Simulation summary

Q: What does PBEsol give for LuAgS2 in C2, no. 5?
A: The calculated minimum vertical band gap is 2.025 eV.

Q: What does HSE06 give for SiGe in P63mc, no. 186 (+1% (10-10) biaxial strain)?
A: The calculated minimum vertical band gap is 1.254 eV, the E(ε) − E(0) is 2.621 meV per atom and the average in-plane stress (σ_xx + σ_yy)/2 (tensile > 0) is 1.941 GPa.

Task: estimate the HSE06 result for BeZn2CdSeTe3 in Pm, no. 6.
Answer: calculated minimum vertical band gap 1.755 eV

Q: What does GFN1-xTB (tight binding) give for GeSi5C6 in P3m1, no. 156 (at the lattice parameters of SnSi5C6)?
A: The calculated minimum vertical band gap is 2.978 eV.

Q: What does HSE06+D3 give for GaTe (gallium(II) telluride) in R-3m, no. 166?
A: The calculated minimum vertical band gap is 1.254 eV.
As measured, GaTe (P63/mmc) has a smallest direct gap of 1.45 eV (film, optical transmission).

Q: What does HSE06 give for ScInAl2N4 in R-3m, no. 166?
A: The calculated minimum vertical band gap is 3.617 eV.

Q: What does evGW0@r2SCAN give for CdInPSe in R3m, no. 160 (at the lattice parameters of CdInPS)?
A: The calculated minimum vertical band gap is 1.607 eV.

Q: What does B3LYP give for TlTeH in P-1, no. 2 (-0.8% (100) biaxial strain) (remark: doubtful)?
A: The calculated minimum vertical band gap is 1.036 eV.

Task: estimate the PBEsol result for Pb5CdS5Se in P3m1, no. 156 (uniaxial [0001] strain of +2%).
Answer: calculated minimum vertical band gap 0.389 eV

Task: estimate the PBEsol result for MgGeP2O8 in C2/m.
Answer: calculated minimum vertical band gap 3.535 eV

Q: What does HSE06 give for ScInN2 in R3m (-1.5% biaxial strain in the (0001) plane, other dimensions held)?
A: The calculated minimum vertical band gap is 2.402 eV.

Task: estimate the HLE17 result for Be2CdHgTe4 in I-4, no. 82.
Answer: calculated minimum vertical band gap 1.742 eV

Q: What does PBEsol give for CdSiN2 in I-42d, no. 122 (6 GPa)?
A: The calculated minimum vertical band gap is 2.464 eV.

Q: What does GW (G₀W₀@HSE06) give for Li5CuO2Te in P4/mmm, no. 123?
A: The calculated minimum vertical band gap is 3.037 eV.

Q: What does vdW-DF-cx give for ScAlCl6 in C2 (on the lattice of YAlCl6)?
A: The calculated minimum vertical band gap is 3.558 eV.

Q: What does HSE06 give for GeS2 (germanium(IV) sulfide) in Fdd2, no. 43 (+1.5% shear, axes [001] and [010])?
A: The calculated minimum vertical band gap is 3.714 eV.